Task: estimate the DFT-LDA result for ordered In1.25Ga0.75O3 (P1).
Answer: computed band gap 0.96 eV

Q: What does DFT-LDA give for AlZnScO4 (Imma)?
A: The computed band gap is 3.52 eV.

Task: estimate the PBE+D3(BJ) result for BiSb3STe5 (Cm) (remark: doubtful: the gap is so narrow that the bands may be crossed or inverted).
Answer: computed band gap 0.08 eV

When bulk Al (Fm-3m) is measured, the band gap is 0 eV (a metal, no gap).
Task: estimate the rSCAN result for the (0001) surface plane of dhcp aluminium (16.2 Å film).
Answer: computed band gap 0.00 eV

Q: What does SCAN give for MoW2Ge6 (C222)?
A: The computed band gap is 0.00 eV.

Q: What does DFT (PBEsol) give for Mg6SeTe5 (Cm)?
A: The computed band gap is 2.13 eV.

Task: estimate the r2SCAN0 result for Ge2COS (Cc).
Answer: computed band gap 3.42 eV

In the lab, Mg0.2Zn0.8O (wurtzite, P63mc) shows a band gap of 3.58 eV (film, 300 K, UV-Vis transmittance and reflectance).
Task: estimate the HSE06@PBE result for ordered Mg0.2Zn0.8O (Cm).
Answer: computed band gap 2.90 eV

Q: What does PBE0@PBE give for a sheet of SnGeBi4Te8 (C2/m) (1 layer)?
A: The computed band gap is 1.61 eV.

Q: What does DFT-LDA give for NbBiTe3Se (Pmn2_1)?
A: The computed band gap is 0.00 eV.

Task: estimate the DFT (PBE) result for the (010) surface plane of NiPdGeSi (P2_1/m) (5.2 Å film).
Answer: computed band gap 0.00 eV

Q: What does DFT (PBE) give for the (010) surface plane of BiSbSTe2 (C2/m) (8.4 Å film)?
A: The computed band gap is 0.94 eV.